First-principles data

Formula; Space group; Case; Theory; Remark; Result; experiment
CrFeNi2; P4mm; -; MEAM (force field); -; bulk modulus 177 GPa; -
tetragonal MgAl2ZrO6; P4/mmm, #123; -; MACE-MPA-0 (machine-learned potential); -; bulk modulus 192 GPa; -
Zr2VSe6; -; sheet; BLYP; -; magnetic moment 0.13 μB per atom; -
trigonal MnVPSb; P3m1, #156; at 2 gigapascals; DFT-PBEsol; -; "density of states within about 0.2 eV of the Fermi level 0.576 states/eV per atom; mean Fermi velocity 2.234 10⁵ m/s; spin polarisation near the Fermi level -30.71 %; largest spin moment on one atom 1.992 μB"; -
orthorhombic BaCaRu2O6; Imm2, #44; -; DFT (LDA); -; "density 6.812 g/cm³; mean distance to the nearest neighbour 2.049 Å; lattice constant a 5.506 Å; lattice constant b 7.655 Å; lattice constant c 5.500 Å; mean distance from the Ca site to its 12 nearest neighbours 2.742 Å"; -
tetragonal Li3Cr2Zn3; P4mm, #99; ε_biax = +1.5% in the (001) plane; DFT-PBE; -; volume 15.9 Å³ per atom; -
tetragonal HfSiS; P4/nmm, #129; -; DFT-PBEsol; -; "elastic constant C44 97.03 GPa; Poisson's ratio (Hill average) 0.224; longitudinal speed of sound in a polycrystal 5.849 km/s; transverse speed of sound in a polycrystal 3.490 km/s; elastic Debye temperature 454.7 K"; -
orthorhombic SrTiO3; Amm2, #38; [001] axis strained uniaxially by +1.5%; DFT-PBE; without LO-TO splitting; highest zone-center phonon 557 cm⁻¹; unstrained SrTiO3 (cubic perovskite, Pm-3m): highest zone-centre phonon = 546.1 cm⁻¹ (single crystal, 300 K, FTIR reflectivity)
orthorhombic IrCu3Al8; C222, #21; ε_biax = -3% in the (010) plane; DFT-r2SCAN; -; "longest distance from Ir to its first shell of neighbours 2.580 Å; strain normal to the (010) plane 2.365 %"; -
TaZn3; Pm-3m; -; DFT-PBEsol; -; lowest optical phonon at the zone centre (negative if imaginary) 135.7 cm⁻¹; -
monoclinic Pb2STe; C2/m, #12; [001] axis strained uniaxially by +1.5%; DFT-PBEsol; -; electron effective mass 0.12 electron masses; -
rhombohedral Co3Cu3Al2; R-3m, #166; -; PET-OMat-S (machine-learned potential); -; lowest optical phonon at the zone centre (negative if imaginary) 113.5 cm⁻¹; -
Zn2SSe; P3m1; at 3 GPa; Stillinger-Weber (force field); -; volume 20.6 Å³ per atom; -
orthorhombic ZrGe2SiO8; Pmmm, #47; -; DFT-PBE; -; formation energy -2.12 eV per atom; -
Sr2ZrRuO6; I4/m; -; r2SCAN+rVV10; doubtful: it includes the strain energy of another functional's geometry; formation energy -2.92 eV per atom; -
2H-NbS2; P63/mmc; at 8 GPa; rev-vdW-DF2; -; density of states within about 0.2 eV of the Fermi level 0.847 states/eV per atom; -
orthorhombic Co2Ni2Si7Ge; Fmm2, #42; -; PET-OMat-S (machine-learned potential); without LO-TO splitting; highest zone-center phonon 383 cm⁻¹; -
monoclinic Al6N5P; Cm, #8; ε_biax = -1% in the (001) plane; DFT-PBE; -; volume 11.9 Å³ per atom; -
alpha-AuO2F6; -; -; r2SCAN+D3(BJ); doubtful: the average over energy may be far from the value at the Fermi level itself, and can even change the other way; density of states within about 0.2 eV of the Fermi level 0.703 states/eV per atom; -
vacancy-ordered double perovskite Rb2PtBr6; Fm-3m, #225; in the K2PtBr6 lattice; DFT-PBE; without LO-TO splitting; highest zone-center phonon 224 cm⁻¹; -
cubic Mo3Co2C; P4132, #213; -; DFT-PBE; -; volume 12.5 Å³ per atom; -
delta-TiH2; Fm-3m; -1.2% uniaxial strain along [111]; DFT-r2SCAN; without LO-TO splitting; highest zone-center phonon 1358 cm⁻¹; -
tetragonal ZrTi2N2O; I4mm, #107; ε_biax = +1% in the (100) plane; MACE-MPA-0 (machine-learned potential); -; volume 10.9 Å³ per atom; -
cubic Ba2BiTaO6; Fm-3m; -; GW (G0W0@PBE); -; theoretical smallest direct gap 3.594 eV; Ba2BiTaO6 (R-3): band gap = 3.2 eV (film, 40 nm, optical absorption)